Crystal & Space group & Theory & Formation energy per atom [eV/atom] & lab value \\
\hline
RhMg$_2$Sb & No. 216 & r²SCAN & -0.28 & - \\
ZnLu$_2$Se$_4$ & No. 227 & r2SCAN+rVV10 & -1.70 & - \\
SnS$_8$F$_2$ & No. 1 & r²SCAN & -0.58 & - \\
RbHTeO$_3$ & No. 1 & r²SCAN & -1.32 & - \\
HfBBr & No. 160 & r2SCAN+rVV10 & -1.18 & - \\
MgTl$_2$SiSe$_4$ & No. 15 & r2SCAN+rVV10 & -0.74 & - \\
Nb$_3$TaB$_4$O$_{16}$ & No. 115 & r²SCAN & -2.83 & - \\
SrSiN$_2$ & No. 14 & r2SCAN+rVV10 & -1.46 & - \\
ZnPdRh$_2$Li$_2$ & No. 187 & r²SCAN & -0.28 & - \\
La4Sb3 & I4/mmm & GGA-PBEsol & -1.11 & La4Sb3 (I-43d): formation enthalpy = -832.1 kJ/mol, or -1.232 eV/atom (300 K, direct-reaction isoperibol calorimetry) \\
Be$_2$Rh & No. 227 & r²SCAN & -0.49 & - \\
NbLi$_3$OCl$_5$ & No. 65 & r2SCAN+rVV10 & -2.09 & - \\
CaCu2Al2 & I4/mmm & r²SCAN & -0.29 & - \\
TiTl$_4$S$_4$ & No. 14 & r2SCAN+rVV10 & -0.83 & - \\
Pt2InSb & Pmma & r²SCAN & -0.58 & - \\
Zr$_2$I$_3$Br & No. 31 & r2SCAN+rVV10 & -1.15 & - \\